Simulation summary

pyrochlore Rh<sub>2</sub>Y<sub>2</sub>O<sub>7</sub> was studied in revTPSS (remark: the magnetic order is undecided), where its largest atomic moment equals 0.54 μB, its magnetisation equals 0.18 T, its size of the spin polarisation at Fermi level equals 67 % and its lead of parallel spins over the best other order equals 6 meV per magnetic atom.
Within r2SCAN, AgCrSe<sub>2</sub>O<sub>6</sub> (No. 148) is found to have a largest atomic moment of 2.42 μB, a magnetisation of 0.00 T and a lead of parallel spins over the best other order of -3 meV per magnetic atom.
InCrS3 (R-3) was studied in r2SCAN (remark: the magnetic order is undecided), where its largest atomic moment equals 2.76 μB, its magnetisation equals 0.36 T and its lead of parallel spins over the best other order equals 6 meV per magnetic atom.
As measured, Sr2CuO3 (Immm) has an ordered moment of 0.06 μB (orthorhombic chain cuprate, single crystal, for Cu, muon spin rotation and neutron diffraction). Sr2CuO3 (Immm) was studied in r²SCAN+U, where its largest atomic moment equals 0.53 μB, its magnetisation equals 0.00 T and its lead of parallel spins over the best other order equals -172 meV per magnetic atom.